Simulation summary

compound	space group	case	theory	remark	result	expt.
corundum-type Ga₂O₃	-	+1.5% [1-100] uniaxial strain	r2SCAN meta-GGA	-	wavenumber of the lowest-lying optical phonon at the Brillouin zone centre (negative if imaginary) 155.2 1/cm; orientationally averaged electronic relative permittivity εr,∞ 4.028; n_avg (long-wavelength limit, mean over directions) 2.007	Ga2O3 (R-3c): refractive index = 2.01 (film, 269 nm, at 633 nm, spectroscopic ellipsometry); unstrained Ga2O3 (α, corundum, R-3c): electronic permittivity = 3.69
tetragonal SiS₂	I-42d	-	M06	-	calculated minimum direct energy gap 5.118 eV	-
Mg₂Zn₃S₄Te	R3m	+1.5% (0001) biaxial strain, out-of-plane dimension fixed	r2SCAN meta-GGA	-	total energy per atom referenced to zero strain 4.385 meV per atom; mean biaxial stress (tension positive) 1.998 GPa	-
MgZnGeS₄	I-4	-	r2SCAN meta-GGA	-	electron band mass 0.33 m_0	-
GdSnC	P4/nmm	same cell size and shape as GdSnO	r2SCAN meta-GGA	without LO-TO splitting	ω_max(Γ) 451 1/cm	-
Be₂Zn₃Se₃TeS	Cm	-	rev-vdW-DF2	doubtful: it includes the strain energy of another functional's geometry	E_form -0.70 eV/atom	-
HgTl2PbCl4	C2/m	-	QSGW	-	calculated minimum direct energy gap 4.375 eV	-
La₂InS₄Cl	C2/m	-	DFT (PBEsol)	-	bulk modulus K 70 GPa	-
Al3AsSb2	I-4m2	-3.6% biaxial strain in the (001) plane, other dimensions held	DD-RSH-CAM	-	calculated minimum direct energy gap 1.591 eV	-
zinc-blende GaN	F-43m	-	AFQMC	-	bulk modulus K 193 GPa	GaN (hexagonal, P63mc): bulk modulus = 188 GPa
SrCa₂In₂As₄	C2/m	-	HSE06 hybrid DFT	-	calculated bandgap 0.99 eV	-
LaZnPN	R3m	-	r2SCAN+D3(BJ)-ATM+SOC	-	calculated bandgap 0.00 eV	-
TiFeCoSi	F-43m	-	DFT-LDA	doubtful: the smearing may have much effect on the result	net magnetic moment μ 0.23 μ_B/atom	saturation moment per atom = 0.3108 μB (magnetometry)
ZrInSn₂	P4/mmm	-	PET-OMAD-S (machine-learned potential)	-	E_form -0.23 eV/atom	-
LaMnSbO₆	P312	(10-10) in-plane biaxial strain of -3%	DFT-LDA	-	maximum local spin moment 2.846 μ_B	-
In4PAs3	Pmm2	-	r2SCAN0	-	calculated bandgap 1.42 eV	-